* tantalum nickel phosphide (TaNiP) (space group #62): r²SCAN formation enthalpy -0.81 eV atom⁻¹
* β-AgCuPO4, (001) surface plane, terminated by Cu over 2 O, from the bulk band edges: HSE CBM depth below vacuum 4.53 eV
* ordered Ga0.5Al1.5O3 (space group #148), substitutional N on the O site, frac. coords [0.01, 0.71, 0.37], Wyckoff symbol 18f: r2SCAN with HSE06 band edges (remark: further charges may be stable) number of unpaired electrons per defect of charge +3 0.00, number of unpaired electrons per defect of charge +2 1, number of unpaired electrons per defect of charge 0 1, number of unpaired electrons per defect of charge -1 0.00
* brookite (TiO2), (001) surface plane, terminated by O over O and Ti, from the bulk band edges: HSE ionization energy 8.32 eV; vs experimental value: TiO2 (P42/mnm): ionisation energy 7.36 eV (single crystal, (001) face, photoelectron spectroscopy)